{"compound": "monoclinic ordered CsCl0.5Br0.5", "space_group": "C2/m", "system": "-0.8% equibiaxial strain in (001)", "method": "HSE06@PBE", "theoretical smallest direct gap [eV]": 5.552}
{"compound": "orthorhombic O9Pb3Ti2Zr", "space_group": "Cmm2", "system": "shear strain of +6.75% between the [010] and [100] directions", "method": "HSEsol", "theoretical smallest direct gap [eV]": 3.915}
{"compound": "tetragonal Br3Li6N", "space_group": "I4/m", "system": "initialized in the I4/m phase", "method": "GW (G0W0 from PBE)", "theoretical smallest direct gap [eV]": 3.845}
{"compound": "cubic MgS", "space_group": "F-43m", "method": "HSE", "theoretical smallest direct gap [eV]": 4.565}
{"compound": "hexagonal C2SiTi", "space_group": "P63mc", "system": "same cell size and shape as ZrSiC2", "method": "LDA", "theoretical smallest direct gap [eV]": 1.175}
{"compound": "tetragonal ordered Hf0.5Ti0.5Se2", "space_group": "P-4m2", "method": "TPSS", "remark": "doubtful: the gap is so narrow that the bands may be crossed or inverted", "theoretical smallest direct gap [eV]": 0.153}
{"compound": "tetragonal In2O6Sn3", "space_group": "I4/mmm", "system": "same cell size and shape as Pb3In2O6", "method": "r²SCAN", "theoretical smallest direct gap [eV]": 0.365}
{"compound": "MgO", "space_group": "Fm-3m", "system": "-2.4% biaxial strain in the (111) plane", "method": "r²SCAN", "theoretical smallest direct gap [eV]": 5.586, "measured": "unstrained MgO (magnesia, Fm-3m): band gap 7.8 eV"}
{"compound": "orthorhombic GeHfO10W2", "space_group": "Pmm2", "method": "r²SCAN", "theoretical smallest direct gap [eV]": 0.586}
{"compound": "tetragonal ordered Ge0.25Si0.75", "space_group": "P-4m2", "method": "B3LYP", "theoretical smallest direct gap [eV]": 2.040}
{"compound": "orthorhombic Ge2O6Sn", "space_group": "C222", "system": "same cell size and shape as Ti2SnO6", "method": "mBJ", "theoretical smallest direct gap [eV]": 3.344}
{"compound": "orthorhombic AsBrCuGa", "space_group": "I212121", "method": "LDA", "remark": "doubtful: the gap is so narrow that the bands may be crossed or inverted", "theoretical smallest direct gap [eV]": 0.247}
{"compound": "monoclinic ordered Ge0.25Si0.75O2", "space_group": "C2", "system": "-1% equibiaxial strain in (001)", "method": "HSE06@PBE", "theoretical smallest direct gap [eV]": 6.853}
{"compound": "rhombohedral GaO6Sc3", "space_group": "R3", "system": "+1.5% equibiaxial strain in (11-20)", "method": "vdW-DF", "theoretical smallest direct gap [eV]": 4.340}
{"compound": "trigonal ordered WSe0.5Te1.5", "space_group": "P3m1", "method": "HSE06@PBE", "theoretical smallest direct gap [eV]": 1.305}
{"compound": "Ga3P2As", "space_group": "P3m1", "system": "at 8 GPa", "method": "GLLB-SC", "theoretical smallest direct gap [eV]": 2.425}
{"compound": "rhombohedral SbScSe2Te", "space_group": "R3m", "system": "same cell size and shape as SbGaSe2Te", "method": "r2SCAN0", "theoretical smallest direct gap [eV]": 1.049}
{"compound": "Ba2BiTaO6", "space_group": "Pmm2", "system": "+1.5% biaxial strain in the (100) plane", "method": "HSE06@PBE", "theoretical smallest direct gap [eV]": 3.314, "measured": "Ba2BiTaO6 (R-3): band gap 3.2 eV (film, 40 nm, optical absorption)"}
{"compound": "Rb5AgSe3", "space_group": "P-62m", "method": "r²SCAN", "theoretical smallest direct gap [eV]": 1.302}
{"compound": "monoclinic GaInO3", "space_group": "Cm", "method": "GGA-PBE", "theoretical smallest direct gap [eV]": 1.114, "measured": "GaInO3 (β-Ga2O3 type, C2/m): band gap 3.3 eV (approximate)"}
{"compound": "monoclinic ordered Sn0.125Ge0.875S", "space_group": "Cm", "system": "same cell size and shape as SnGe7Se8", "method": "PBE0@PBE", "theoretical smallest direct gap [eV]": 2.754}
{"compound": "fluorite CdF2", "space_group": "Fm-3m", "system": "+0.8% equibiaxial strain in (111)", "method": "GW (G0W0 from LDA)", "theoretical smallest direct gap [eV]": 6.308, "measured": "unstrained CdF2 (Fm-3m): smallest direct gap 8.4 eV"}
{"compound": "trigonal AlGa2N3", "space_group": "P3m1", "method": "r²SCAN", "theoretical smallest direct gap [eV]": 2.612, "measured": "AlGa2N3 (alloy, P63mc): band gap 4.09 eV (film, photoluminescence peak)"}
{"compound": "CuPt-ordered GaP0.5As0.5", "space_group": "R3m", "method": "HSE06@PBE", "theoretical smallest direct gap [eV]": 1.463, "measured": "GaP0.5As0.5 (alloy, F-43m): smallest direct gap 2.04 eV (polycrystal, 1e+17 carriers per cm³, 300 K, electroreflectance)"}
{"compound": "monoclinic CO4Si", "space_group": "P21", "system": "+2.4% biaxial strain parallel to (010), zero out-of-plane strain", "method": "PBE0@PBE", "theoretical smallest direct gap [eV]": 9.225}
{"compound": "monoclinic Al2As3Ga2P", "space_group": "Cm", "system": "uniaxial strain ∥ [100]: +1%", "method": "HSE06@PBE", "theoretical smallest direct gap [eV]": 1.826}
{"compound": "Ca2ZrSnO6", "space_group": "I4/m", "method": "PBEsol0", "theoretical smallest direct gap [eV]": 6.380}
{"compound": "Ga4P2AsSb", "space_group": "Cm", "method": "revPBE", "remark": "doubtful: the gap is so narrow that the bands may be crossed or inverted", "theoretical smallest direct gap [eV]": 0.128}
{"compound": "trigonal ordered Hg0.5Mg0.5S", "space_group": "P3m1", "system": "uniaxial strain ∥ [0001]: -1%", "method": "PBE0@PBE", "theoretical smallest direct gap [eV]": 2.366}
{"compound": "rhombohedral FLaO", "method": "HSE", "theoretical smallest direct gap [eV]": 6.016}
{"compound": "monoclinic MgO8Te2Zn", "space_group": "P2", "method": "HSE06@PBE", "theoretical smallest direct gap [eV]": 2.894}
{"compound": "tetragonal ordered Sc0.5Al0.5N", "space_group": "P4/mmm", "system": "shear strain of +1.5% between the [100] and [001] directions", "method": "GGA-PBEsol", "theoretical smallest direct gap [eV]": 0.556}